We ran r2SCAN+rVV10, corrected for spin-orbit coupling on Ta₃N₅ (space group Cmcm) and found that its formation energy is -1.31 eV/atom. Measurements on it find a formation enthalpy of -849.8 kJ/mol (powder, high-temperature oxide melt drop solution calorimetry).
When monoclinic CrS is calculated with PBE0, the formation energy is -1.03 eV/atom. In the lab, it shows a formation enthalpy of -155.6 kJ/mol (monoclinic, 298 K).
When Tl₂Te (space group C2/c) is calculated with r2SCAN+D4, the formation energy is -0.36 eV/atom. In the lab, it shows a formation enthalpy of -19.2 kcal/mol (298 K).
When Ag2VI3O11 (space group Pbca) is calculated with BLYP, the formation energy is -0.65 eV/atom.
We ran rVV10 on full-Heusler Ru₂VGe and found that its formation energy is -0.29 eV/atom.
When ScF₃ (space group Pm3̄m) is calculated with PBE0, the formation energy is -4.20 eV/atom. In the lab, it shows a formation enthalpy of -1612 kJ/mol.
We ran revPBE on B2 HfCo and found that its formation energy is -0.38 eV/atom. Experiment gives it a formation enthalpy of -95 kJ/mol (experimental value quoted from Guo and Kleppa).
When defect chalcopyrite CdIn2Te4 (space group I-4) is calculated with HSE06, corrected for spin-orbit coupling, the formation energy is -0.50 eV/atom.
When holmium orthoferrite (HoFeO₃) is calculated with r2SCANh, the formation energy is -2.94 eV/atom. In experiments on it, the formation enthalpy is -1364 kJ/mol, or -2.828 eV/atom (298.15 K, solid-state electrochemical cells and DSC).
When Eu₃Fe₅O₁₂ (space group Ia3̄d) is calculated with r2SCAN+D4, the formation energy is -2.35 eV/atom.
We ran HSE06+D3 on γ-CuTi-type TiAg and found that its formation energy is -0.05 eV/atom. Measurements on it find a formation enthalpy of -3.199 kJ/mol (powder, direct synthesis calorimetry).
We ran RPBE on Ba₂YInTe₅ (space group Cmc2₁) and found that its formation energy is -1.32 eV/atom.
When Co2SiO4 (space group Pnma) is calculated with vdW-DF-cx, the formation energy is -1.56 eV/atom. In the lab, it shows a formation enthalpy of -1411 kJ/mol (orthorhombic).
We ran DFT-PBEsol on wolframite InTaO4 (space group P2/c) and found that its formation energy is -2.42 eV/atom.
When RbPb₂Cl₅ (space group P2₁/c) is calculated with revPBE+D3, the formation energy is -1.56 eV/atom.
We ran r2SCANh on Zn₂In₂S₅ (space group R3m) and found that its formation energy is -0.81 eV/atom.
When η-AuSn₄ (space group Ccce) is calculated with r2SCAN+D3, the formation energy is 0.00 eV/atom. Experimentally, AuSn4 (η, Aea2) has a formation enthalpy of -0.0802 eV/atom (273 K).
We ran HSEsol on rock-salt NaCl (space group Fm-3m) and found that its formation energy is -1.96 eV/atom. Experimentally, NaCl (Fm-3m) has a formation enthalpy of -413 kJ/mol (NaCl type, 298 K).
When fluorite-type CoSi₂ (space group Fm3̄m) is calculated with DFT-PBE, the formation energy is -0.47 eV/atom. Measurements on it find a formation enthalpy of -24.6 kcal/mol (298 K).
When D8₈ Mn₅Si₃ is calculated with DFT (LDA), the formation energy is -0.36 eV/atom. Experiment gives it a formation enthalpy of -231 kJ/mol (298 K).
When K₂EuGeSe₅ (space group P2₁/c) is calculated with r2SCANh, the formation energy is -1.23 eV/atom.
We ran LAK on B2 CsI and found that its formation energy is -1.74 eV/atom. When it is measured, the formation enthalpy is -346.6 kJ/mol (298 K).
We ran RPA on cervantite (SbO₂) (on the r2SCAN structure) and found that its formation energy is -1.51 eV/atom. When it is measured, the formation enthalpy is -907.5 kJ/mol for Sb2O4 (cervantite, 298.15 K).
We ran PBE+D3 on ZrSeS (space group P3m1) and found that its formation energy is -1.47 eV/atom.
We ran HSEsol on D024 HfPd₃ (space group P6₃/mmc) and found that its formation energy is -1.03 eV/atom. As measured, it has a formation enthalpy of -354 kJ/mol.
When Co2Si (space group Pnma) is calculated with DFT-PBEsol, the formation energy is -0.54 eV/atom. In the lab, it shows a formation enthalpy of -27.6 kcal/mol (Co2Si type, orthorhombic).
When tetragonal FeTe is calculated with r2SCAN+D4, the formation energy is -0.14 eV/atom.
When galena (PbS) is calculated with DFT-r2SCAN, the formation energy is -0.67 eV/atom. Experiment gives it a formation enthalpy of -100 kJ/mol (298 K).
We ran AM05 on cubic ZnTe and found that its formation energy is -0.41 eV/atom. Measurements on ZnTe (F-43m) find a formation enthalpy of -119.3 kJ/mol (298 K).
We ran r2SCAN0 on palmierite-type Sr₃(PO₄)₂ and found that its formation energy is -3.22 eV/atom. In experiments on it, the formation enthalpy is -987.3 kcal/mol (298 K).
We ran DFT-PBEsol on pseudowollastonite-type SrSiO₃ and found that its formation energy is -3.09 eV/atom. In the lab, SrSiO3 (C2/c) shows a formation enthalpy of -390.4 kcal/mol (298 K).
We ran DFT-PBE on C15 NbCr₂ and found that its formation energy is -0.04 eV/atom. In experiments on it, the formation enthalpy is -20.9 kJ/mol (cubic, 298 K).